First-principles data

PBE gives La5CoSb3 (P63/mcm) a largest spin moment on one atom of 0.000 μB.
PBE+U predicts that Ni₉Cu₃O₁₆ (P-4m2, tetragonal) has a largest spin moment on one atom of 2.020 μB.
PBEsol gives CuPbF₆ (P-1, triclinic) (+0.75% shear strain between [001] and [100]) a largest spin moment on one atom of 0.765 μB, an energy relative to the unstrained cell of 0.095 meV/atom and a shear stress of 0.253 GPa.
PBEsol predicts that CoSbO4 (I-4m2) (+1.6% biaxial strain in the (100) plane) (remark: doubtful) has a largest spin moment on one atom of 0.922 μB.
PBE gives MnNiZn₂Te₄ (Pmm2, orthorhombic) (+2% biaxial strain in the (001) plane, other dimensions held) (remark: doubtful) a largest spin moment on one atom of 4.093 μB, an energy relative to the unstrained cell of 6.017 meV/atom and a mean in-plane stress, positive in tension of 1.673 GPa.
In experiments on MnI2 (P-3m1), the ordered moment is 4.6 μB (CdI2 type, for Mn, helimagnetic phase). rev-vdW-DF2 gives manganese diiodide (P-3m1, trigonal) (remark: not the ground state) a largest spin moment on one atom of 4.338 μB.
PBE+U gives Li₄Mn₃NiO₈ (C2/m, monoclinic) a largest spin moment on one atom of 3.860 μB.
PBE+U predicts that Ba₂MnOF₆ (Cc, monoclinic) has a largest spin moment on one atom of 3.020 μB.
PBE predicts that TbIrSi2 (Immm) has a largest spin moment on one atom of 5.955 μB.
PBEsol gives ordered Hf₀.₅Ti₀.₅NbO₄ (Cmm2, orthorhombic) (-1.5% uniaxial strain along [001]) a largest spin moment on one atom of 0.297 μB, an energy relative to the unstrained cell of 2.363 meV/atom and a uniaxial stress, positive in tension of -3.972 GPa.
optB86b-vdW predicts that CrFeAlSb (P2₁, monoclinic) has a largest spin moment on one atom of 2.178 μB.
As measured, LiCoPO4 (olivine, orthorhombic, Pnma) has an ordered moment of 3.54 μB (single crystal, for Co, 2 K, single-crystal neutron diffraction). PBE predicts that lithium cobalt phosphate (R-3, rhombohedral) (remark: not the ground state) has a largest spin moment on one atom of 2.557 μB.
TPSS predicts that VHf₂NbO₈ (Cmm2, orthorhombic) has a largest spin moment on one atom of 1.736 μB.
PBE+U gives KNiGa3O6 (P-1) a largest spin moment on one atom of 1.800 μB.
PBEsol predicts that Rb₂MnTe₂ (Ibam, orthorhombic) (-2.25% biaxial strain in the (001) plane) has a largest spin moment on one atom of 4.062 μB, an energy relative to the unstrained cell of 5.494 meV/atom and a mean in-plane stress, positive in tension of -0.958 GPa.
PBE+U predicts that Sr₂VRuO₆ (P-1, triclinic) has a largest spin moment on one atom of 1.420 μB.